{"formula": "TiWO5", "sg": "I4mm", "xc": "PBE", "average volume per atom [Å³ per atom]": 17.7}
{"formula": "honeycomb sodium iridate", "xc": "PBE", "average volume per atom [Å³ per atom]": 11.7}
{"formula": "In2AlSb3", "sg": "P-3m1", "xc": "PET-OMat-S (machine-learned potential)", "average volume per atom [Å³ per atom]": 27.4}
{"formula": "tetradymite-type Sb₂SeTe₂", "case": "under uniaxial strain of +3.6% in the [0001] direction", "xc": "PBE+D3(BJ)", "average volume per atom [Å³ per atom]": 30.3, "measured": "unstrained Sb2SeTe2 (R-3m): volume 30.32 Å³/atom (302 K, diffraction)"}